DFT results

formula, symmetry, system, measured, theory, remark, result
SrCaHfTiO6, #216, -, -, r2SCAN, -, calculated band gap 3.0 eV
ordered Zr0.8Ti0.2O2, #166, -, -, r2SCAN, doubtful: it includes the strain energy of another functional's geometry, formation energy -3.5 eV/atom
LiAgF2, #123, -, -, PBEsol, doubtful: the gap is so narrow that the bands may be crossed or inverted, calculated smallest direct gap 1.959 eV
ZnTlGaO4, #160, at 4.5 GPa, -, PET-MAD-S 1.6 (machine-learned potential), -, volume 12 Å³/atom
MnSb, #194, started as P63/mmc, volume = 21.26 Å³/atom (diffraction), PBEsol, -, volume 19 Å³/atom
Sr2RuNbO6, #12, "+1.6% biaxial strain in the (001) plane, other dimensions held", -, RPBE, -, density of states within about 0.2 eV of the Fermi level 0.332 states/eV per atom; spin polarisation near the Fermi level -84.05 %; largest spin moment on one atom 0.729 μB
FeZn13, C2/m, +1% biaxial strain in the (001) plane, "unstrained FeZn13 (C2/m): volume = 14.66 Å³/atom (293 K, diffraction)", CHGNet 0.3.0 (machine-learned potential), -, volume 15 Å³/atom
PtO2, -, 2D form, -, PBE, -, lattice constant a 3.148 Å; mean distance to the nearest neighbour 2.047 Å; height between the outermost atoms 1.885 Å
ordered Ge1.5Si1.5N4, #6, +1.5% biaxial strain in the (001) plane, -, PBEsol+D3(BJ), -, calculated smallest direct gap 3.266 eV
Mg3P2, Pn-3m, -1.5% biaxial strain in the (111) plane, unstrained Mg3P2 (Ia-3): band gap = 1.6 eV (approximate value), LDA, -, calculated band gap 0.9 eV
Fe2CoNi, Pmma, +1% biaxial strain in the (010) plane, -, PBEsol, -, calculated band gap 0.0 eV
Al4In7GaN12, #156, -, -, PET-OMat-S (machine-learned potential), -, elastic constant C44 59.17 GPa; Poisson's ratio (Hill average) 0.285; Vickers hardness (empirical estimate) 10.60 GPa; longitudinal speed of sound in a polycrystal 6.370 km/s; transverse speed of sound in a polycrystal 3.491 km/s; elastic Debye temperature 483.0 K
In3GaSe3S, #156, -, -, PBE+D3(BJ), -, hole mass (harmonic mean over directions) 0.175 m_e
anatase TiO2, #141, -, "volume = 11.37 Å³/atom (298 K, diffraction)", GFN1-xTB (tight binding), -, volume 10 Å³/atom
Ba4SrZr5O15, #65, +1.5% biaxial strain in the (001) plane, -, PBE, -, "energy relative to the unstrained cell 6.630 meV/atom; mean in-plane stress, positive in tension 4.581 GPa"
FeIr, #166, +3% biaxial strain in the (0001) plane, -, PET-OMat-S (machine-learned potential), -, volume 14 Å³/atom